Simulation summary

| Crystal | Space group | Case | experiment | Functional | Remark | top zone-centre optical mode [cm^-1] |
|---|---|---|---|---|---|---|
| TaNbC2 | R-3m | - | - | DFT (PBEsol) | without LO-TO splitting | 675 |
| wurtzite ZnTe | P63mc | at 1.5 GPa | ZnTe (zinc blende, F-43m) at ambient pressure: highest zone-centre phonon 177 cm⁻¹ (single crystal, 300 K, off-resonance Raman) | DFT (PBEsol) | without LO-TO splitting | 192 |
| trigonal intermetallic PdAgSn2 | P-3m1, trigonal | - | - | DFT (r2SCAN) | without LO-TO splitting | 184 |
| cubic PdRuGe (palladium ruthenium germanide) | F-43m, cubic | - | - | DFT (r2SCAN) | without LO-TO splitting | 251 |
| tetragonal LaSCl | P4/nmm, tetragonal | - | - | DFT (PBEsol) | without LO-TO splitting | 293 |
| AlAs (aluminum arsenide) | - | - | highest zone-centre phonon 363 cm⁻¹ (zinc blende, Raman) | PBE+D3 | without LO-TO splitting | 351 |
| tetragonal intermetallic W2RhAl5 | P4/mmm, tetragonal | - | - | DFT (r2SCAN) | without LO-TO splitting | 380 |
| Si2GeSn | Pmm2 | - | - | GFN1-xTB (tight binding) | without LO-TO splitting | 457 |